Computed values

Ga₄PAs₃ (Amm2, no. 38) by MS2 -> electron effective mass m* 0.06 m₀ [observed: GaP0.25As0.75 (alloy, F-43m): electron mass = 0.15 m_e (5.7e+18 carriers per cm³, 300 K, n-type, reflectivity and Faraday rotation)]
SiGe (C2/m, no. 12) by r2SCAN -> average volume per atom 21.3 Å³ per atom
CsSi (I4₁/acd, no. 142), (100) in-plane biaxial strain of +0.75% by PBEsol -> average volume per atom 36.0 Å³ per atom [observed: unstrained CsSi (P-43n): volume = 38.53 Å³/atom (293 K, diffraction)]
TaTiC₂ (P4/mmm, no. 123) by PBE -> min. optical phonon freq. at Γ (imag. as negative) 238.3 cm^-1
SnSiO₄ (P2, no. 3), (001) in-plane biaxial strain of +1% by PET-MAD-S 1.6+D3(BJ) (machine-learned potential) -> average volume per atom 14.7 Å³ per atom
Ge₃SSe₂ (Immm, no. 71) by PBEsol -> average volume per atom 20.6 Å³ per atom
GeSi3O8 (Pmm2) by r2SCAN (remark: doubtful: it includes the strain energy of another functional's geometry) -> configurational energy (Immm ordering taken as zero) 3.381 meV/atom
MoSSe (P-6m2) by PBE+D3(BJ) -> average volume per atom 18.4 Å³ per atom
beta-Cu2P2O7 (C2/m), at 6 GPa by PBE (remark: doubtful) -> average volume per atom 10.8 Å³ per atom [observed: Cu2P2O7 (C2/m) at ambient pressure: volume = 10.91 Å³/atom (diffraction)]
Pb2ZrSnO6 (Amm2), -1.5% biaxial strain in the (100) plane by PET-OMAD-S (machine-learned potential) -> energy difference ΔE with respect to the unstrained lattice 5.807 meV/atom, mean in-plane normal stress in the tension-positive convention -4.581 GPa
2H-ScCuO2 (P63/mmc), +2.4% biaxial strain in the (10-10) plane, other dimensions held by optB88-vdW -> theoretical bandgap 2.35 eV [observed: unstrained ScCuO2 (phase not stated): optical gap = 3.3 eV]
ScLuO₃ (I4/mcm, no. 140) by MACE-MPA-0 (machine-learned potential) -> min. optical phonon freq. at Γ (imag. as negative) -270.1 cm^-1
Sc₂SSe₂, two-dimensional crystal by PBE -> ionization potential (IP) 6.36 eV
WTa₂C₃ (Cmcm, no. 63) by PET-OMat-S (machine-learned potential) -> min. optical phonon freq. at Γ (imag. as negative) 77.75 cm^-1
PtCuS₂ (P3̄m1, no. 164) by PBE -> electronic density of states near the Fermi level (within about 0.2 eV) 0.496 states/eV per atom, average vF 5.218 10⁵ m/s
zinc-blende ZnSe (F-43m) by B3PW91 -> theoretical bandgap 2.54 eV [observed: band gap = 2.58 eV (sphalerite, at Γ)]
In₃P₂As (P3m1, no. 156) by PBE -> bulk elastic modulus 54 GPa
GaInPSb (Pmm2, no. 25) by PBE (remark: without LO-TO splitting) -> highest-frequency Γ mode without LO–TO splitting 288 cm^-1
Cu₇Ni (C2/m, no. 12) by PBE (remark: doubtful: it includes the strain energy of another functional's geometry) -> ΔHf 0.02 eV atom⁻¹
AlTlPAs (P3m1, no. 156) by PET-OMAD-S (machine-learned potential) -> bulk elastic modulus 60 GPa
SrMnTaO5 (C2/c) by r2SCAN -> theoretical Eg sampled on the k-grid (possibly larger than the full-zone gap, set to 0 when less than 0.1 eV) 1.02 eV
SrCaTa2O6 (I-42m), +1.5% biaxial strain in the (110) plane by MACE-MPA-0 (machine-learned potential) -> energy difference ΔE with respect to the unstrained lattice 6.875 meV/atom, mean in-plane normal stress in the tension-positive convention 5.490 GPa
HfZrTi2O8 (C222), +3% uniaxial strain along [010] by r2SCAN -> average volume per atom 12.9 Å³ per atom
BVO₄ (I4̄, no. 82) by HSEsol -> theoretical minimum vertical band gap 4.381 eV
CoNiRu₂ (R3̄m, no. 166) by LDA (remark: doubtful: it includes the strain energy of another functional's geometry) -> ΔHf 0.18 eV atom⁻¹
Nb₂LiNaO₆ (R3, no. 146), [0001]–[112̄0] shear strain: +2.25% by PBE0 -> theoretical minimum vertical band gap 5.271 eV
TiVMoSi6 (P2) by PET-MAD-S 1.6 (machine-learned potential) -> min. optical phonon freq. at Γ (imag. as negative) 184.3 cm^-1
ZrPbO₃ (Amm2, no. 38), +1.6% (010) biaxial strain, out-of-plane dimension fixed by r2SCAN -> ⟨dNN⟩ 2.109 Å, shortest Zr–neighbor distance in the first coordination shell 2.024 Å, longest Zr–X distance (X = first-shell neighbor) 2.248 Å
Ga₄InAs₅ (R3m, no. 160) by PET-OMat-S (machine-learned potential) -> min. optical phonon freq. at Γ (imag. as negative) 35.03 cm^-1
FeBi (Cmcm) by PBE (remark: not the ground state) -> mass per unit volume 10.65 g/cm³, ⟨dNN⟩ 2.759 Å, unit cell dimension a 3.953 Å, lattice parameter b 7.610 Å, unit cell dimension c 5.488 Å, mean Bi-site bond distance (CN = 6) 2.778 Å
InSn (P63/mmc), -1% biaxial strain in the (11-20) plane by PBEsol -> min. optical phonon freq. at Γ (imag. as negative) 77.33 cm^-1
Bi₂Mg₂Yb (P3̄m1, no. 164), (0001) in-plane biaxial strain of +1.2% by HSE06 (remark: 4f levels left out) -> theoretical minimum vertical band gap 0.749 eV [observed: unstrained Bi2Mg2Yb (P-3m1): band gap = 0.3 eV (powder, thermal gap from Arrhenius fit of intrinsic resistivity)]